Benchmark for hexagonal KLiSO4

C12
- calculated, r²SCAN: 28.9 GPa
- lab: 29.2 GPa (295 K, ultrasonic pulse echo)

C33
- calculated, r²SCAN: 84.9 GPa
- lab: 67.45 GPa (ultrasonic pulse echo overlap)
- lab: 67 GPa (295 K, ultrasonic pulse echo)

Volume
- calculated, PBEsol+D3: 13.81 Å³/atom
- calculated, PBE: 14.74 Å³/atom
- calculated, r²SCAN: 14.07 Å³/atom
- calculated, MACE-MPA-0 (machine-learned potential): 14.98 Å³/atom
- calculated, r²SCAN0: 13.85 Å³/atom
- calculated, HSE06: 14.36 Å³/atom
- lab: 14.12 Å³/atom (diffraction)